{"formula": "Au3PtRu2V2", "sg": "Fmmm", "xc": "PBEsol", "atomic volume [Å³/atom]": 15}
{"formula": "Si6CSn2Ge3", "sg": "C2", "case": "+1.6% biaxial strain in the (001) plane", "xc": "BEEF-vdW", "atomic volume [Å³/atom]": 22}
{"formula": "CuAu I", "case": "-1% uniaxial strain along [100]", "xc": "rMS-RPBEl", "atomic volume [Å³/atom]": 14, "experiment": "unstrained CuAu (P4/mmm): volume 14.39 Å³/atom (diffraction)"}
{"formula": "RhLaGe3", "sg": "I4mm", "xc": "HSE06", "atomic volume [Å³/atom]": 20}